Calculated properties

Experimentally, Ge (Fd-3m) has a volume of 22.64 Å³/atom (298 K, diffraction). We ran Tersoff (force field) on hexagonal-diamond germanium (space group P63/mmc) and found that its volume per atom is 22.6 Å³/atom.
When C14H14N4O6 (space group P-1) (at 4.5 gigapascals) is calculated with rVV10, the me* is 2.88 mₑ.
When PbZr3C (space group Cmcm) (+0.8% (010) biaxial strain) is calculated with r2SCAN, the N(E) within ~0.2 eV of EF is 0.478 states/eV per atom, the energy relative to the unstrained structure is 1.435 meV per atom and the mean in-plane stress (negative in compression) is 1.415 GPa.
When C14H24N2NiO15P4 (space group C2/c) (at 4 gigapascals) is calculated with HSE06, the maximum spin magnetic moment on a single atom is 1.736 Bohr magnetons.
We ran r2SCAN on Sr2CuF6 (space group Cmce) (-1% uniaxial strain along [100]) and found that its maximum spin magnetic moment on a single atom is 0.748 Bohr magnetons, its energy relative to the unstrained structure is 0.558 meV per atom and its uniaxial stress (tension positive) is -0.994 GPa.
When Cu2ScYO4 (space group P-3m1) (-2.4% (0001) biaxial strain) is calculated with r2SCAN, the me* is 0.95 mₑ.
We ran PBEsol on ordered Hg0.5Zn0.5Se (space group P1) (Cm-ordered, unlike-pair fraction 58%) and found that its volume per atom is 25.5 Å³/atom.
When AlB3N3P (space group Amm2) is calculated with PBEsol (remark: doubtful), the reflectivity R(λ = 589 nm) is 26.98 %, the refractive index n (λ = 589 nm) is 2.943 and the extinction coefficient κ (λ = 589 nm) is 0.758.
When ordered CuGa0.2Al0.8 (space group P4/mmm) is calculated with WC (remark: doubtful), the N(E) within ~0.2 eV of EF is 0.241 states/eV per atom.
When SnNiRu2Si2 (space group P4/mmm) (keeping the Ru2NiGeSi2 lattice) is calculated with HSE06, the N(E) within ~0.2 eV of EF is 0.257 states/eV per atom, the VRH Poisson's ratio is 0.376, the polycrystalline P-wave velocity is 6.638 km s⁻¹, the polycrystalline shear wave velocity is 2.960 km s⁻¹ and the Debye characteristic temperature from elastic data is 431.8 K.
We ran LDA on SiH4 (monosilane) (space group C2/c) and found that its computed bandgap energy is 5.47 eV.
When GeTe2 (germanium ditelluride) (space group I4/mcm) is calculated with HSE06, the enthalpy of formation is 0.13 eV/atom.
We ran MACE-MPA-0 (machine-learned potential) on TlGdSe2 (space group R-3m) and found that its volume per atom is 30.3 Å³/atom.
When bromoform (CHBr3) (space group P63) is calculated with LDA, the volume per atom is 19.6 Å³/atom.
We ran GLLB-SC on GeIBr2 (space group C2/m) (at 3 gigapascals) and found that its me* is 0.72 mₑ.
We ran PBEsol on LaCaNaBr6 (space group P3) and found that its volume per atom is 27.2 Å³/atom.